Formula & Symmetry & System & experiment & Method & Remark & Result \\
\hline
cubic LaPdSb & F-43m & - & - & PBEsol & - & c44 30.24 GPa; Poisson's ratio (Hill) 0.316; aggregate compressional wave velocity VP 4.149 km/s; speed of sound (shear waves, polycrystal) 2.153 km/s; Debye temperature from elastic constants 243.4 K \\
PdNiGe & P4/nmm & +1.5% uniaxial strain along [110] & - & PET-OMat-S (machine-learned potential) & - & strain energy Es 1.669 meV atom⁻¹; axial stress under uniaxial loading (tensile positive) 2.527 GPa \\
hexagonal Sc2O & P6_3mc & lattice parameters set to Sc2N values & - & HSE06 & - & calculated energy gap 0.00 eV \\
InHf2Ti & P4/mmm & - & - & HSE06 & - & mean atomic volume 21.0 Å3/atom \\
triclinic BaAuO4 & P-1 & - & - & HSE06 & without LO-TO splitting & highest Γ-point phonon frequency 1261 cm^-1 \\
tetragonal Pd4AuCu & P4/mmm & - & - & PBEsol & - & lowest zone-center optical phonon frequency (negative if imaginary) 67.48 cm^-1; phonon contribution to the basal-plane electrical resistivity at 300 K 7.500 μΩ-cm; phonon-induced electrical resistivity in the c direction at 300 K 8.579 μΩ-cm; electron-phonon coupling strength λ 0.218; electron MFP at 300 K 13.81 nm \\
zinc-blende ZnTe & - & - & band gap 2.26 eV & HSE06 & - & calculated direct band gap 2.235 eV \\
triclinic BaSbO3 & P-1 & - & - & PBEsol & doubtful & harmonic mean of the directional hole effective masses 0.641 m0 \\
tetragonal Ba2MgSe2Cl2 & I4/mmm & - & - & DD-RSH-CAM & - & calculated energy gap 3.93 eV \\
rhombohedral Sc3C2 & R-3c & - & - & PBEsol & without LO-TO splitting & highest Γ-point phonon frequency 533 cm^-1 \\
cubic Ba2LaFeO6 & Fm-3m & - & - & LC-ωPBE & not the ground state & Voigt–Reuss–Hill shear modulus 64.14 GPa; Hill-averaged Young's modulus 167.8 GPa; c11 275.4 GPa; c12 81.27 GPa; c44 48.31 GPa; largest on-site spin moment 2.667 Bohr magnetons \\
HgTe & P3221 & -1% biaxial strain in the (11-20) plane & unstrained HgTe (zincblende, F-43m): band gap 0.0 eV (298 K, zero-gap, direct) & PBEsol & - & calculated energy gap 0.37 eV \\